Computed values

Crystal  Symmetry  Functional  Volume per atom [A^3/atom]  experiment
LiNi<sub>2</sub>Al  #225  r2SCAN+rVV10  11  -
PbFe<sub>2</sub>O<sub>4</sub>  #40  r2SCAN+U  16  -
AuGaS<sub>2</sub>  #72  r2SCANh  23  -
Ca3(PO4)2  R-3m  r2SCAN meta-GGA  11  volume 11.42 Å³/atom (diffraction)
Mg<sub>2</sub>Hg<sub>2</sub>Te<sub>3</sub>I<sub>2</sub>  #119  r2SCAN+rVV10  36  -
In<sub>3</sub>S<sub>4</sub>  #227  r2SCAN+rVV10  24  volume 22.02 Å³/atom (diffraction)
Ti<sub>4</sub>O<sub>3</sub>N  #221  r2SCAN meta-GGA  10  -
AsO<sub>2</sub>  #62  r2SCAN+rVV10  13  volume 13.63 Å³/atom (diffraction)
InAl<sub>3</sub>As<sub>4</sub>  #215  r2SCAN meta-GGA  24  -
Ag2HgSiS4  I-4  r2SCAN+rVV10  22  -
CuTe2  Pa-3  rev-vdW-DF2  24  -
ZnBeVBO<sub>6</sub>  #5  r2SCAN meta-GGA  10  -
K<sub>3</sub>SrSi<sub>8</sub>  #191  r2SCAN meta-GGA  24  -
AlBSe<sub>3</sub>  #9  r2SCAN+D4  21  -
BeCl<sub>2</sub>  #137  r2SCAN+rVV10  19  BeCl2 (Ibam): volume 22.58 Å³/atom (diffraction)
Sr<sub>2</sub>CrVO<sub>6</sub>  #225  r2SCAN+U  11  -